{"formula": "delafossite CuGaO2", "sg": "R-3m", "case": "Re substituting for Ga, 7.69% Re", "lab value": "undoped CuGaO2 (R-3m): band gap 2.55 eV (powder, optical absorption)", "xc": "DD-PBE0", "remark": "doubtful: the moment doesn't fit the electron count, so bands are partly filled on this k-mesh", "computed largest gap near E_F [eV]": 1.630, "computed E_gap (HOMO-LUMO) [eV]": 0.000, "M_tot per cell [μB]": 2.25, "largest atomic spin magnetic moment [μB]": 1.387}
{"formula": "iodine (I)", "sg": "C2, monoclinic", "case": "substitutional Cl impurity (site 3 of 4), site fraction 1/24", "lab value": "undoped I (Cmce): band gap 1.35 eV (electrical and photoconductivity measurements)", "xc": "r2SCAN0", "computed largest gap near E_F [eV]": 2.077, "computed E_gap (HOMO-LUMO) [eV]": 2.077}
{"formula": "stannite Cu₂HgSiTe₄", "case": "Ti-on-Hg substitution, site fraction 1/4", "xc": "DFT-HSE06", "remark": "doubtful", "computed largest gap near E_F [eV]": 0.662}
{"formula": "Ga₂Al₃BAs₆", "sg": "Pm, monoclinic", "case": "neutral Al vacancy (site 2 of 3), simulation box of 24 atoms", "xc": "DFT-HSE06", "computed largest gap near E_F [eV]": 0.804, "computed E_gap (HOMO-LUMO) [eV]": 0.000}